Simulation summary

β-PbO₂ was studied in GGA-PBEsol, where its atomic volume equals 14.2 Å³/atom. Experimentally, PbO2 (P42/mnm) has a volume of 13.88 Å³/atom (diffraction).
Within r²SCAN, Na2HgMnCl6 (space group R3) (spins alternating (10-10) planes) is found to have an atomic volume of 23.9 Å³/atom.
Bi₃InSe₆ (space group R3̄m) (R3̄m ordering, 17% unlike pairs) was studied in optPBE-vdW, where its directionally averaged hole effective mass (harmonic mean) equals 0.458 m₀.
Ga₂Al₂BAs₅ (space group R3m) (-3.6% strain along the [0001] axis, no transverse cell relaxation) was studied in GGA-PBEsol, where its calculated smallest direct gap equals 0.199 eV.
Within r²SCAN, Ag₅CuO₂Te (space group P4/mmm) (lattice fixed to that of Na₅CuO₂Te) is found to have a calculated energy gap of 0.00 eV.
Within r2SCAN+D3(BJ), As₈Te₃ (space group R3̄m) (P = 2 GPa) (remark: doubtful: the k-mesh, or the interpolation on it, may be too coarse) is found to have a mean density of states in a window of roughly ±0.4 eV centred on EF of 0.210 states/eV per atom.
AgCd₂GaO₄ (space group C2) was studied in GGA-PBEsol, where its reflectance at 589 nm equals 14.46 %, its 589 nm refractive index equals 2.064, its optical constant k at λ = 589 nm equals 0.514, its 193 nm refractive index equals 1.943 and its optical constant k at λ = 193 nm equals 0.782.
Within rVV10, C₃₂H₃₄N₂O₂S₂ (space group P1̄) (remark: doubtful: the cell isn't fully relaxed) is found to have a calculated energy gap of 0.68 eV.
C₇H₃ClN₂O₂ (space group P1̄) (uniaxially strained by -1.6% along [010]) was studied in DD-RSH-CAM, where its calculated smallest direct gap equals 5.858 eV.
Hf5C4N (space group Immm) was studied in HISS, where its mean density of states in a window of roughly ±0.2 eV centred on EF equals 0.103 states/eV per atom.
AgSc₄AlSe₈ (space group P4̄2m) (+2.4% strain along the [100] axis, no transverse cell relaxation) was studied in GGA-PBEsol, where its calculated energy gap equals 1.61 eV.
SnHg₂STe₂ (space group C2/m) (lattice fixed to that of SnPb₂STe₂) was studied in GGA-PBEsol, where its mean density of states in a window of roughly ±0.4 eV centred on EF equals 0.348 states/eV per atom.
C₄H₄N₈ (space group P2₁/c) (P = 6 GPa) was studied in HISS, where its effective mass of electrons equals 1.22 m₀.
K₂ZnCdAs₂ (space group P4̄m2) was studied in M11-L, where its directionally averaged hole effective mass (harmonic mean) equals 0.648 m₀.
Zn3Hg5Se4Te4 (space group Cm) (P1 order with 58% unlike pairs) was studied in GGA-PBEsol, where its energy measured from that of the Cm ordering with an unlike-pair fraction of 58% equals -0.003 meV per atom.
CaLaPTe (space group R3m) was studied in r²SCAN, where its Debye temperature from elastic constants equals 285.1 K.
Within SevenNet-l3i5 (machine-learned potential), Hf₃Co₂Ni₂Si₅ (space group Pmm2) is found to have a lowest zone-centre optic mode frequency (negative when imaginary) of 60.77 cm-1.
Cd₂Zn₂STe₃ (space group R3m) (lattice fixed to that of Hg₂Zn₂STe₃) was studied in HSE, where its calculated smallest direct gap equals 0.938 eV.
Pb₃MgS₄ (space group P4/mmm) (+3% isotropic strain within the (001) plane) was studied in HSE, where its calculated energy gap equals 0.92 eV.
Ba₃BiAs₄ (space group Immm) (uniaxially strained by +1.5% along [001]) was studied in SevenNet-l3i5 (machine-learned potential), where its atomic volume equals 34.3 Å³/atom.
Ga8N7Sb (space group I-42m) was studied in HSE (remark: doubtful), where its calculated energy gap equals 0.27 eV.
Within r²SCAN, Mg₄IrCu₃ (space group P4/mmm) is found to have a bulk elastic modulus of 92 GPa.
Zr3Mn2Pd (space group P4/mmm) was studied in MACE-MPA-0 (machine-learned potential), where its ΔHf equals -0.30 eV per atom.
Ni₃Bi (space group I4/mmm) was studied in GGA-PBEsol, where its ΔHf equals 0.15 eV per atom.